DFT results

compound & symmetry & functional & V/N [Å³/atom] & experimental value \\
\hline
orthorhombic PtO & Pmmm, no. 47 & DFT-r2SCAN & 13.2 & PtO (P42/mmc): volume = 12.34 Å³/atom (diffraction) \\
tetragonal Cu4AlTe5 & I-4, no. 82 & BEEF-vdW & 27.3 & - \\
orthorhombic YAl4N5 & Pmn21, no. 31 & DFT-r2SCAN & 11.3 & - \\
triclinic Li2IrTeSe5 & P-1, no. 2 & DFT-r2SCAN & 22.0 & - \\
triclinic Zn2Nb2Se5 & P1, no. 1 & r²SCAN+rVV10 & 21.5 & - \\
Mo2O5 & C2/m & r²SCAN+U & 13.8 & - \\
monoclinic ZrZnBi2 & C2/m, no. 12 & r²SCAN+rVV10 & 24.1 & - \\
monoclinic Fe2O2(OH)2·H2O & P21, no. 4 & r²SCAN+U+rVV10 & 7.7 & - \\
tetragonal Sc2WOs4IrB2 & P4/mbm, no. 127 & DFT-PBEsol & 13.4 & - \\
Rh2O3(II)-type Al2O3 & - & DFT-r2SCAN & 8.3 & Al2O3 (R-3c): volume = 8.47 Å³/atom (diffraction) \\
triclinic CoGaSn2Sb3 & P1, no. 1 & r²SCAN+rVV10 & 26.6 & - \\
tetragonal Na4CdNiO3 & P4/mmm, no. 123 & DFT-r2SCAN & 14.8 & - \\
monoclinic Au2HfS3 & Pm, no. 6 & r²SCAN+rVV10 & 21.5 & - \\
orthorhombic Zr3N4 & Pnma, no. 62 & DFT-r2SCAN & 12.8 & Zr3N4 (I-43d): volume = 10.94 Å³/atom (diffraction) \\
cubic CsMnIrH6 & P213, no. 198 & DFT-r2SCAN & 13.6 & - \\
trigonal YSi2N3 & P-31m, no. 162 & DFT-r2SCAN & 12.7 & - \\
YNbF6 & P42/mcm & DFT-r2SCAN & 13.2 & - \\
tetragonal ScMn2Si2 & I4/mmm, no. 139 & r²SCAN+rVV10 & 14.6 & - \\
hexagonal ScAl2N3 & P63mc, no. 186 & DFT-r2SCAN & 11.0 & - \\
orthorhombic LiCrO2 & Cmc21, no. 36 & r²SCAN+U & 8.9 & LiCrO2 (R-3m): volume = 8.76 Å³/atom (diffraction) \\
monoclinic Na10CaIn8TiS20 & P2, no. 3 & DFT-HSE06 & 20.8 & - \\
triclinic LaAu2InO4 & P-1, no. 2 & DFT-r2SCAN & 16.2 & - \\
orthorhombic NiAlO2(OH)2 & Pmc21, no. 26 & r²SCAN+U & 7.6 & - \\
monoclinic Be3(BO3)(CO3)(OH) & P21, no. 4 & DFT-HSE06 & 9.6 & - \\